{"formula": "cubic NaLuRuH₆", "sg": "F4̄3m", "xc": "r²SCAN", "atomic volume [A^3/atom]": 9.1}
{"formula": "tetragonal InGa₃P₂Sb₂", "sg": "P4̄m2", "case": "-2% (001) biaxial strain", "xc": "DFT-LDA", "atomic volume [A^3/atom]": 24.3}
{"formula": "BaPdGe3", "sg": "I4mm", "xc": "r²SCAN", "atomic volume [A^3/atom]": 21.8}
{"formula": "Ca3La2", "sg": "R-3m", "case": "at 6 GPa", "xc": "HSE", "atomic volume [A^3/atom]": 33.8}
{"formula": "triclinic Sn₂S₃Se", "sg": "P1̄", "case": "+1.6% (100) biaxial strain", "xc": "r2SCAN+D3(BJ)", "atomic volume [A^3/atom]": 24.7}
{"formula": "monoclinic RbAg₂AuS₂", "sg": "C2/m", "case": "+0.8% (010) biaxial strain", "xc": "GGA-PBEsol", "atomic volume [A^3/atom]": 27.8}
{"formula": "SrAl2O4", "sg": "Fd-3m", "experiment": "SrAl2O4 (P21): volume = 13.71 Å³/atom (diffraction)", "xc": "r2SCAN+rVV10", "atomic volume [A^3/atom]": 11.5}
{"formula": "cubic V₆GeAs", "sg": "Pm3̄", "xc": "r²SCAN", "atomic volume [A^3/atom]": 13.2}